ordered Ge0.5Si0.5O2 (Cm), ordered Cm structure with 25% unlike-atom pairs by MACE-MPA-0 (machine-learned potential) -> ΔHf -2.37 eV atom⁻¹
magnesium cadmium tin oxide MgCdSn2O6 (R3) by DFT-LDA -> average volume per atom 11.8 Å³/atom
Ge3 S2 Se1 (P-3m1) by DFT (PBEsol) -> mass density 5.049 g cm⁻³, ⟨dNN⟩ 2.698 Å, length of lattice vector a 3.826 Å, cell length c 18.73 Å, average distance from the Ge site to its 6 nearest neighbors 2.705 Å
Pb2SnSeTe2 (Cm), -2.25% biaxial strain in the (100) plane, other dimensions held by r2SCAN meta-GGA -> E_strained − E_unstrained 8.078 meV per atom, ⟨σ∥⟩ (tension positive) -1.835 GPa
Ga2SeS (P3m1) by DFT-LDA -> electron effective mass m* 0.14 m0
L10 PdPt by EAM (force field) -> compression modulus 269 GPa
Sb2 Se2 Te1 (R-3m), (0001)-plane biaxial strain: +2% by PET-OMat-S+D3(BJ) (machine-learned potential) -> average volume per atom 28.3 Å³/atom; vs measured: unstrained Sb2 Se2 Te1 (R3m): volume 28.79 Å³/atom (diffraction)
ordered Cd0.5Zn0.5O (I4_1/amd), with the lattice vectors of MgZnO2 by r2SCAN meta-GGA -> calculated minimum direct band gap 3.369 eV